First-principles data

When 1T-zirconium diselenide is calculated with PBE+D3 (remark: without LO-TO splitting), the maximum zone-center phonon frequency (no LO-TO splitting) is 249 cm^-1. When bixbyite lanthanum oxide is calculated with rVV10, the calculated lowest direct bandgap is 3.32 eV. In experiments on La2O3 (C-form, Ia-3), the optical gap is 5.6 eV (film, onset of strong absorption, UV absorption edge). We ran vdW-DF-cx on witherite (barium carbonate) and found that its length of lattice vector a is 6.307 Å, its lattice constant b is 5.324 Å and its cell parameter along the c axis is 8.894 Å. Experiment gives BaCO3 (Pnma) a = 6.436, b = 5.31, c = 8.912 Å (298 K, diffraction, on the paper's own axes). When magnesium silicide (space group Fm3̄m) is calculated with r2SCAN0 (remark: without LO-TO splitting), the maximum zone-center phonon frequency (no LO-TO splitting) is 288 cm^-1. As measured, it has a highest zone-centre phonon of 266.9 cm⁻¹ (300 K, infrared-active TO mode). When half-Heusler SnCoTi is calculated with revPBE+D3, the spin moment at the Ti site is 0.27 μ_B and the spin moment at the Co site is 0.31 μ_B. We ran B3LYP on α-bismuth triborate (space group C2) (remark: it relaxed far from the starting structure) and found that its modulus of elasticity in shear (isotropic) is 27.1 GPa, its Young's modulus of a randomly oriented polycrystal is 69.4 GPa, its ν (polycrystalline) is 0.278, its C11 is 169 GPa, its C12 is 71.2 GPa and its C13 is 60.9 GPa. We ran HSE06+D3 on elpasolite cesium silver bismuth chloride and found that its mean atomic volume is 30.7 A^3/atom. Experimentally, it has a volume of 31.43 Å³/atom (293 K, diffraction). When rock-salt RbCl (space group Fm-3m) is calculated with PBE0, the low-frequency dielectric constant is 5.4. Experiment gives it a static permittivity of 4.9 (NaCl structure, 300 K, 500 Hz to 20 MHz).